Simulation summary

In5AgS8 (space group #216)
functional: hybrid DFT (HSE06)
theoretical band gap: 1.00 eV
experiment: In5AgS8 (alloy, Fd-3m): band gap 1.9 eV (20 K, optical absorption edge)

VNiTe2 (space group #53)
functional: a learned potential, on slabs that it relaxed and DFT didn't
mean surface energy of the equilibrium shape, from slabs that a learned potential relaxed and DFT didn't: 0.46 J/m²
share of the equilibrium shape on its main form of face, from slabs that a learned potential relaxed and DFT didn't: 62.8 %
flatness of the equilibrium shape, from slabs that a learned potential relaxed and DFT didn't: 3.91
elongation of the equilibrium shape, from slabs that a learned potential relaxed and DFT didn't: 1.07
sphericity of the equilibrium shape, from slabs that a learned potential relaxed and DFT didn't: 0.69

Ga3Co8Mn4Si (space group #221)
functional: DFT (r2SCAN)
mean surface energy of the equilibrium shape: 2.202 J/m²
flatness of the equilibrium shape: 1
elongation of the equilibrium shape: 1
sphericity of the equilibrium shape: 0.97
formation energy of a 5 nm particle: -0.106 eV per atom

Ga6RhCa (space group #123)
functional: DFT (r2SCAN)
density: 6.31 g/cm³
energy above competing phases: 13 meV/atom
cohesive energy: 3.54 eV/atom
states at Fermi level: 0.29 per eV per atom

PtLaSrAs2 (space group #12)
functional: DFT (r2SCAN)
formation energy: -1.35 eV per atom

Bi2MoO6 (space group Pca21), (110) surface
functional: HSE06, as a correction to r2SCAN+rVV10
ionisation energy by HSE06: 6.96 eV
electron affinity by HSE06 at the most stable face: 3.85 eV

Bi2Ca2Se5 (space group #62)
functional: r2SCAN+rVV10
density: 6.04 g/cm³
energy above competing phases: 74 meV/atom
cohesive energy: 3.77 eV/atom

HgAg2Se2 (space group #12)
functional: DFT (r2SCAN)
theoretical band gap: 0.92 eV

Mn2La2Si2N (space group #12)
functional: DFT (r2SCAN)
net magnetic moment: 0.00 μB per atom

Al5Cu5Y2 (space group #47)
functional: DFT (r2SCAN)
shear modulus: 76 GPa
Young's modulus: 185 GPa

GaCuCa2 (space group #11)
functional: DFT (r2SCAN)
density: 3.52 g/cm³
energy above competing phases: 31 meV/atom
cohesive energy: 3.03 eV/atom
states at Fermi level: 0.50 per eV per atom

ZrRhZn (space group Cmcm), (011) surface
functional: DFT (r2SCAN)
work function: 3.76 eV

Fe2ThSiC (space group #63)
functional: r2SCAN+rVV10
net magnetic moment: 0.00 μB per atom

wurtz-stannite CdLi2GeO4
functional: DFT (r2SCAN)
net magnetic moment: 0.00 μB per atom

V2Zn4O9 (space group #4)
functional: DFT (r2SCAN)
density: 4.67 g/cm³
energy above competing phases: 8 meV/atom
cohesive energy: 4.79 eV/atom

Sc3RhO (space group Cmcm)
functional: DFT (PBEsol)
net magnetic moment: 0.00 μB per atom

PrMg2Ni7Al2 (space group R-3m), (01-12) surface, no spin
functional: DFT (r2SCAN)
surface energy: 1.64 J/m²

AlWSi (space group #153)
functional: DFT (r2SCAN)
density: 9.34 g/cm³
energy above competing phases: 0 meV/atom
cohesive energy: 5.66 eV/atom
states at Fermi level: 0.49 per eV per atom

MnMoV4 (space group #123), (101)-oriented surface
functional: DFT (r2SCAN)
work function: 3.63 eV

Ga2SiI8 (space group #12)
functional: hybrid DFT (HSE06)
theoretical band gap: 2.36 eV

In7Ir2La (space group #139)
functional: DFT (r2SCAN)
formation energy: -0.43 eV per atom

NiCr2 (space group #136)
functional: DFT (r2SCAN)
largest atomic moment: 2.83 μB
magnetisation: 0.00 T
size of the spin polarisation at Fermi level: 0.00 %

Mg8B56C (space group #25), nonmagnetic calculation
functional: DFT (r2SCAN)
volume: 7.9 Å³ per atom

CdBe2Se3 (space group Fdd2)
functional: DFT (r2SCAN)
net magnetic moment: 0.00 μB per atom

VMoO5 (space group P4/n)
functional: r2SCAN+U+rVV10
volume: 12.7 Å³ per atom
experiment: volume 13.30 Å³/atom (diffraction)

TiAgLiF6 (space group #163)
functional: DFT (r2SCAN)
bulk modulus: 43 GPa

GaZn2PN4 (space group #82)
functional: HSEsol
formation energy: -0.62 eV per atom

Ru7W (space group #187), (10-10)-oriented surface
functional: DFT (r2SCAN)
surface energy: 2.99 J/m²

MnP-type PdSi, interstitial H atom
functional: DFT (r2SCAN)
remark: in a cell of 16 atoms
binding energy of one added H atom: -1.31 eV
volume that one added H atom takes up: 5.6 Å³

BaMg8Hg16Cd7S32 (space group I-42m), (001) surface
functional: DFT (r2SCAN)
remark: may be polar
surface energy: 0.90 J/m²

Tl2Te3 (space group #15)
functional: hybrid DFT (HSE06)
theoretical least direct gap: 1.18 eV
theoretical band gap with spin-orbit coupling: 0.84 eV
experiment: band gap 0.7 eV (single crystal, conductivity and Hall effect), band gap 0.7 eV

CuAu-ordered GaInSb2, (100)-oriented surface
functional: DFT (r2SCAN)
remark: on the InSb side of (100), C next to In, O to In and Sb, at a higher saddle than the lowest, with the bond at 1.75 Å
transition-state energy for splitting CO2 in r2SCAN: 1.81 eV